Calculated properties

Crystal	Symmetry	Case	experiment	Method	Remark	Result
zinc-blende iron mononitride	-	-	volume 9.99 Å³/atom (diffraction)	PBEsol	-	mean atomic volume 9.1 A^3/atom
Fr2NiCl6	Fm-3m, No. 225	-	-	r²SCAN	-	conduction-band effective mass 1.50 m0
YSc4Ir5	P4/mmm, No. 123	neutral Sc antisite on the Y site, 40-atom cell, from the pure elements	-	MS0	doubtful: it includes the strain energy of another functional's geometry	defect formation enthalpy ΔHf -0.54 eV
In3Ga2PSb4	R3m	(11-20) surface, 4.4 Å film	-	r²SCAN	-	average nearest-neighbor distance 2.599 Å; film thickness measured between the outermost atomic centers 3.162 Å; shortest interatomic contact 2.298 Å